Lattice constant a, by material and method

### ThCr2Ge2 (I4/mmm)
| source | value | notes |
|---|---|---|
| measured | 4.11 Å | ThCr2Si2 type |
| PBEsol | 4.094 Å | calculated |

### Sr4OCl6 (P63mc)
| source | value | notes |
|---|---|---|
| measured | 9.44 Å | hexagonal, X-ray diffraction |
| measured | 9.451 Å | 293 K, diffraction |
| HSE06 | 9.509 Å | calculated |

### Ba3MnNb2O9 (P-3m1)
| source | value | notes |
|---|---|---|
| measured | 5.804 Å | 1.5 K, neutron powder diffraction |
| r2SCAN | 5.824 Å | calculated |
| PBE+U | 5.894 Å | calculated |

### Li2PtF6 (P42/mnm)
| source | value | notes |
|---|---|---|
| measured | 4.643 Å | 150 K, diffraction |
| r2SCAN | 4.624 Å | calculated |
| PBEsol | 4.636 Å | calculated |

### Ba3SiO5 (I4/mcm)
| source | value | notes |
|---|---|---|
| measured | 7.302 Å | diffraction |
| PBE | 7.387 Å | calculated |
| PBEsol | 7.22 Å | calculated |
| r2SCAN | 7.298 Å | calculated |
| HSE06 | 7.299 Å | calculated |

### Tl2Ba2CuO6 (I4/mmm)
| source | value | notes |
|---|---|---|
| measured | 3.83 Å | body-centered tetragonal |
| PBE | 3.905 Å | calculated |
| PBEsol | 3.83 Å | calculated |

### Mo2Ga2C (P63/mmc)
| source | value | notes |
|---|---|---|
| measured | 3.031 Å | - |
| measured | 3.033 Å | - |
| r2SCAN | 3.043 Å | calculated |

### BaMn2Sb2 (I4/mmm)
| source | value | notes |
|---|---|---|
| measured | 4.397 Å | tetragonal ThCr2Si2-type, single crystal, 300 K, single-crystal XRD |
| measured | 4.418 Å | powder, Guinier X-ray diffraction |
| measured | 4.39 Å | single crystal, 6 K, single-crystal neutron diffraction |
| r2SCAN | 4.424 Å | calculated |
| PBE | 4.381 Å | calculated |
| HSE06 | 4.469 Å | calculated |
| LDA | 4.215 Å | calculated |
| PBE0 | 4.465 Å | calculated |

### delafossite CuScO2 (R-3m)
| source | value | notes |
|---|---|---|
| measured | 3.22 Å | 3-layer polytype, powder |
| measured | 3.216 Å | 3-layer polytype, diffraction |
| measured | 3.216 Å | diffraction |
| measured | 3.22 Å | delafossite |
| PBEsol | 3.202 Å | calculated |
| HSE06 | 3.223 Å | calculated |
| r2SCAN | 3.224 Å | calculated |
| PBE | 3.249 Å | calculated |

### LaRh3 (R-3m)
| source | value | notes |
|---|---|---|
| measured | 5.326 Å | PuNi3 type, high-temperature form, X-ray diffraction |
| PBEsol | 5.274 Å | calculated |

### RbInMo2O8 (P-3m1)
| source | value | notes |
|---|---|---|
| measured | 5.817 Å | diffraction |
| HSE06 | 5.855 Å | calculated |
| r2SCAN | 5.855 Å | calculated |

### Cs2IrCl6 (Fm-3m)
| source | value | notes |
|---|---|---|
| measured | 10.212 Å | - |
| PBEsol | 10.11 Å | calculated |